When Zn3LiRbO4 (space group Cm) is calculated with hybrid DFT (HSE06), the average first-shell bond length around the Zn site is 2.074 angstrom. We ran DFT (PBEsol) on AlWO4 (space group C2/m) and found that its atomic volume is 10 A^3/atom. Experiment gives it a volume of 9.78 Å³/atom (diffraction). When AgRh2V (space group Ama2) is calculated with PET-OMat-S (machine-learned potential), the atomic volume is 15 A^3/atom. We ran DFT (PBEsol) on CuRhMoW (space group Pmmm) and found that its calculated band gap E_g is 0.0 eV. We ran DFT (r2SCAN) on IrCuGeS4 (space group Imma) and found that its a-axis length is 6.984 angstrom, its unit cell dimension b is 7.114 angstrom, its unit cell dimension c is 9.803 angstrom, its density is 6.227 g/cm3 and its average nearest-neighbor distance is 2.319 angstrom. We ran PET-OMAD-S (machine-learned potential) on CdAg2SiSTe3 (space group Cm) and found that its B_0 is 46 GPa. We ran rev-vdW-DF2 on LiMoTiZr (space group F-43m) and found that its calculated band gap E_g is 0.0 eV. We ran hybrid DFT (HSE06) on Hg2Ga2S3Se (space group Cm) and found that its calculated band gap E_g is 0.0 eV. When TiZrMg2N4 (space group P2/m) is calculated with PET-MAD-S 1.6 (machine-learned potential), the atomic volume is 11 A^3/atom. When AuPt2Mg3 (space group P4/mmm) (+1.5% biaxial strain parallel to (110), zero out-of-plane strain) is calculated with DFT (r2SCAN), the average nearest-neighbor distance is 2.758 angstrom, the minimum first-shell coordination distance d_min of Pt is 2.728 angstrom and the first-shell Pt bond distance (max.) is 3.049 angstrom. When Cu2PdHf2 (space group I4/mmm) is calculated with SevenNet-l3i5 (machine-learned potential), the ΔH_f is -0.4 eV/atom. We ran WC on B2CS (space group I-42d) and found that its atomic volume is 9 A^3/atom. When AlCaF6 (space group Fm-3m) (uniaxial ε_[111] = +1.5%, ε_⊥ = 0) is calculated with DFT (r2SCAN), the average nearest-neighbor distance is 1.854 angstrom, the minimum first-shell coordination distance d_min of Ca is 2.260 angstrom and the first-shell Ca bond distance (max.) is 2.260 angstrom. When α-titanium (space group P63/mmc) (-1% axial strain in the [0001] direction) is calculated with hybrid DFT (HSE06), the calculated band gap E_g is 0.0 eV. In experiments on unstrained Ti (P63/mmc), the band gap is 0 eV (a metal, no gap). When Cu5Au2Ag (space group Cmmm) is calculated with SCAN, the average DOS within approximately ±0.4 eV of the Fermi level is 0.265 states/eV per atom. When BaSbAsO6 (space group P312) (under 4 GPa pressure) is calculated with DD-r²SCANH, the calculated minimum direct band gap is 7.001 eV. When SeOF2 (space group P21/m) (at 1 GPa) is calculated with r²SCAN+D3(BJ), the lowest zone-center optical phonon frequency (negative if imaginary) is 67.88 1/cm. When SnHgK2Se4 (space group I-42m) (under 4 GPa pressure) is calculated with DFT (r2SCAN), the a-axis length is 7.732 angstrom, the unit cell dimension c is 6.842 angstrom, the density is 5.792 g/cm3, the average nearest-neighbor distance is 2.736 angstrom, the minimum first-shell coordination distance d_min of Se is 2.537 angstrom and the first-shell Se bond distance (max.) is 2.691 angstrom. In the lab, SnHgK2Se4 (tetragonal) at ambient pressure shows a density of 5.237 g/cm³ (calculated from X-ray cell). In the lab, SnHgK2Se4 (I-42m) at ambient pressure shows a = 8.068, c = 6.95 Å (diffraction). We ran PET-MAD-S 1.6 (machine-learned potential) on Ge2N2O (space group Cmc21) (-2% axial strain in the [010] direction) and found that its atomic volume is 14 A^3/atom. As measured, unstrained Ge2N2O (Cmc21) has a volume of 13.68 Å³/atom (diffraction). We ran SevenNet-l3i5+D3(BJ) (machine-learned potential) on γ-gallium selenide (space group R3m) (uniaxial ε_[1-100] = +2%, ε_⊥ = 0) and found that its strain energy is 2.479 meV/atom and its applied uniaxial stress (σ > 0 for tension) is 1.581 GPa. When MoN2F4 (space group P-1) is calculated with r²SCAN+rVV10, the magnetic moment is 0.3 μ_B/atom. When AgAlO2 (space group P63/mmc) (-1.5% biaxial strain in the (11-20) plane) is calculated with DFT (r2SCAN) (remark: without LO-TO splitting), the highest-frequency Γ mode without LO–TO splitting is 829 1/cm. In experiments on unstrained AgAlO2 (3-layer polytype, R-3m), the highest zone-centre phonon is 711 cm⁻¹ (powder, Raman). We ran hybrid DFT (HSE06) on cubic AlNaCs2F6 (space group Fm-3m) ((001)-plane biaxial strain: +1%) (remark: without LO-TO splitting) and found that its highest-frequency Γ mode without LO–TO splitting is 522 1/cm. When AuSr2As (space group Fm-3m) (constrained to the Ba2AuAs lattice) is calculated with RS-DDH, the calculated minimum direct band gap is 0.783 eV.